{"formula": "tetragonal NbO₁₀Ta₃", "sg": "P4mm", "xc": "DFT (PBEsol)", "formation enthalpy [eV/atom]": -2.72}
{"formula": "tetragonal F₃Mg₂PSn", "sg": "P4/mmm", "xc": "DFT-LDA", "DOS within ~0.2 eV of EF [states/eV per atom]": 0.121}
{"formula": "CsScCl4", "sg": "P42/nmc", "case": "+2% biaxial strain in the (001) plane, other dimensions held", "xc": "DFT (PBEsol)", "hole conductivity effective mass (directional harmonic mean) [mₑ]": 2.144}
{"formula": "hexagonal GaInO₆Sc₂", "sg": "P6̄m2", "case": "external pressure of 3 GPa", "xc": "DFT (PBEsol)", "volume strain εV [%]": -1.610}
{"formula": "TiCu", "sg": "R-3m", "expt.": "TiCu (P4/mmm): volume 14.08 Å³/atom (diffraction)", "xc": "DFT-LDA", "average volume per atom [Å3/atom]": 13.2}
{"formula": "trigonal CoCu₂Ni", "sg": "P3m1", "xc": "PET-OMat-S (machine-learned potential)", "compression modulus [GPa]": 167}
{"formula": "hexagonal AsFeMn", "sg": "P6̄2m", "xc": "DFT-LDA", "magnetic moment per atom [Bohr magnetons per atom]": 1.42}
{"formula": "trigonal C₃TaWZr", "sg": "P3̄m1", "case": "P3̄m1 configuration, 33% heteroatomic pairs", "xc": "DFT-LDA", "remark": "doubtful: it includes the strain energy of another functional's geometry", "formation enthalpy [eV/atom]": -0.52}
{"formula": "rhombohedral BiLa₂O₆Ti", "sg": "R3", "case": "external pressure of 2 GPa", "xc": "DFT (PBEsol)", "largest atomic spin magnetic moment [μB]": 0.100}
{"formula": "cubic CO₄Si", "sg": "F4̄3m", "xc": "DFT (PBEsol)", "me* [mₑ]": 0.64}
{"formula": "wurtzite TeZn", "sg": "P6₃mc", "expt.": "volume 27.59 Å³/atom (diffraction)", "xc": "DFT (PBE)", "average volume per atom [Å3/atom]": 29.3}
{"formula": "MnBi", "sg": "P63/mmc", "case": "+1.2% biaxial strain in the (0001) plane", "expt.": "unstrained MnBi (NiAs type, P63/mmc): a = 4.29, c = 6.126 Å (298 K, neutron diffraction); unstrained MnBi (hexagonal, P63/mmc): density 8.8 g/cm³", "xc": "DFT (PBEsol)", "a-axis length [Å]": 4.262, "c-axis lattice parameter [Å]": 5.577, "ρ_calc [g cm⁻³]": 9.989, "average nearest-neighbor distance [Å]": 2.808, "shortest center-to-vertex distance in the Mn coordination polyhedron [Å]": 2.789, "longest Mn–X distance (X = first-shell neighbor) [Å]": 2.828}
{"formula": "hexagonal BiTe", "sg": "P6₃/mmc", "case": "initial structure: wurtzite", "expt.": "BiTe (P-3m1): formation enthalpy -34 kJ/mol (298 K, EMF of concentration cells)", "xc": "PET-OMat-S (machine-learned potential)", "remark": "doubtful: it includes the strain energy of another functional's geometry", "formation enthalpy [eV/atom]": 0.09}
{"formula": "SbAlAs2", "sg": "P3m1", "case": "on the lattice of GaAlAs2", "xc": "DFT (PBEsol)", "average nearest-neighbor distance [Å]": 2.637, "⟨d⟩ from the Sb site to its 4 NNs [Å]": 2.849}
{"formula": "CuGeAs", "sg": "F-43m", "xc": "LDA (VWN)", "calculated VBM–CBM gap [eV]": 0.00}
{"formula": "MnNb2O6", "sg": "P42/mnm", "expt.": "MnNb2O6 (Pbcn): volume 11.73 Å³/atom (diffraction)", "xc": "CHGNet 0.3.0 (machine-learned potential)", "average volume per atom [Å3/atom]": 12.3}
{"formula": "cubic C₄HfTa₃", "sg": "Pm3̄m", "case": "external pressure of 7.5 GPa", "xc": "r2SCAN meta-GGA", "softest optical mode frequency at q = 0 (negative if unstable) [cm⁻¹]": 155.0}
{"formula": "layered hexagonal AlN", "sg": "P63/mmc", "expt.": "AlN (P63mc): shear modulus 137 GPa (ceramic, 298 K), Young's modulus 310 GPa (ceramic, 99.8% pure), Poisson's ratio 0.25 (ceramic, 298 K), longitudinal speed of sound 10400 m/s (single crystal, thickness extensional mode), transverse speed of sound 6360 m/s", "xc": "PET-OMat-S (machine-learned potential)", "VRH shear modulus G [GPa]": 119.2, "aggregate Young's modulus Y (VRH) [GPa]": 298.3, "energy relative to wurtzite [meV per atom]": 114.8, "Poisson's ratio νH in the Hill approximation": 0.251, "aggregate compressional wave velocity VP [km s⁻¹]": 10.22, "transverse elastic wave velocity in the polycrystal [km s⁻¹]": 5.897}
{"formula": "tetragonal C₂SiSn", "sg": "P4̄m2", "case": "ε_biax = +2.4% in the (001) plane, all other strains zero", "xc": "GW (G0W0 from PBE)", "calculated direct band gap [eV]": 2.432}
{"formula": "wurtzite CdSe", "sg": "P63mc", "case": "-1.5% uniaxial strain along [0001]", "xc": "optB88-vdW", "softest optical mode frequency at q = 0 (negative if unstable) [cm⁻¹]": 26.66}
{"formula": "B20 CoSi", "case": "biaxial ε∥ = -4.5%, (001) plane", "xc": "DFT (PBEsol)", "softest optical mode frequency at q = 0 (negative if unstable) [cm⁻¹]": 197.4}
{"formula": "rhombohedral Br₃Cl₃K₂Re", "sg": "R3m", "xc": "DFT (PBEsol)", "hole conductivity effective mass (directional harmonic mean) [mₑ]": 1.905, "largest atomic spin magnetic moment [μB]": 2.324}
{"formula": "rhombohedral AlCNb₂", "sg": "R3̄m", "xc": "r2SCAN meta-GGA", "formation enthalpy [eV/atom]": -0.52}
{"formula": "rhombohedral Al₃O₆Y", "sg": "R3", "case": "uniaxial strain ε = -2.4% along [0001]", "xc": "DFT-LDA", "strain energy Es [meV per atom]": 5.033, "axial stress under uniaxial loading (tensile positive) [GPa]": -7.218}
{"formula": "Ba2PbSnO6", "sg": "P4/mmm", "case": "+1% biaxial strain in the (001) plane, other dimensions held", "xc": "r2SCAN meta-GGA", "remark": "doubtful", "DOS within ~0.2 eV of EF [states/eV per atom]": 0.036}
{"formula": "In5ScN6", "sg": "Cm", "xc": "DFT (PBEsol)", "me* [mₑ]": 0.06}
{"formula": "monoclinic Ge₂SiSn", "sg": "Cm", "xc": "WC", "calculated VBM–CBM gap [eV]": 0.00}
{"formula": "trigonal MgS₄Zn₃", "sg": "P3m1", "xc": "DFT (PBEsol)", "remark": "doubtful: it includes the strain energy of another functional's geometry", "formation enthalpy [eV/atom]": -0.96}
{"formula": "monoclinic SbScTe₃", "sg": "Cc", "xc": "DFT (PBE)", "average volume per atom [Å3/atom]": 34.8}
{"formula": "rhombohedral HfO₃Sr", "sg": "R3m", "expt.": "HfO3Sr (cubic perovskite, Pm-3m): band gap 6.1 eV", "xc": "DFT (PBEsol)", "calculated VBM–CBM gap [eV]": 3.87}
{"formula": "trigonal C₅GeSi₄Sn₂", "sg": "P3m1", "xc": "DFT (PBEsol)", "DOS within ~0.4 eV of EF [states/eV per atom]": 0.143}
{"formula": "cubic S₃SeSn₄", "sg": "Pm3̄m", "xc": "DFT (PBEsol)", "average volume per atom [Å3/atom]": 24.3}